First-principles data

LaTaO4 in P-4m2 | DFT (PBEsol) | mean atomic volume 12.3 Å^3/atom; vs measured: LaTaO4 (Cmc21): volume = 13.63 Å³/atom (diffraction)
Pb2Se2VO8Cl in P2_1, at 2 GPa | PET-OMat-S (machine-learned potential) | mean atomic volume 15.8 Å^3/atom; vs measured: Pb2Se2VO8Cl (P21) at ambient pressure: volume = 15.75 Å³/atom (293 K, diffraction)
cotunnite-type BaH2 | DFT-LDA | calculated VBM–CBM gap 2.46 eV
MoWO6 in I4/mmm, at 7.5 GPa | DFT (PBEsol) (remark: doubtful: the gap is so narrow that the bands may be inverted) | mh* (harmonic average over directions) 1.772 m_e